Calculated properties

compound  space group  case  functional  calculated bandgap energy [eV]  measured
3C-SiC  -  P = 5 GPa  HSE06@PBE  2.27  SiC (3C, F-43m) at ambient pressure: band gap = 2.39 eV
wurtzite BP  -  -  DFT (PBEsol)  0.83  BP (F-43m): band gap = 2.0 eV (300 K)
PbFCl-type LaSF  -  (001) in-plane biaxial strain of +3%  DFT-LDA  1.42  unstrained LaSF (P4/nmm): band gap = 2.8 eV (optical absorption edge)
2H-AlN  -  -  WC  4.19  band gap = 6.2 eV (2H, direct)
LaPb3  Pm-3m  -  r2SCAN+D3(BJ)  0.00  band gap = 0 eV (a metal, no gap)
Mg2Ag2BiSb  P-4m2  -  DFT (PBEsol)  0.00  -
WRu2Al  Fm-3m  -  WC  0.00  -
SrWS4  I4_1/a  -  DFT (PBE)  1.20  -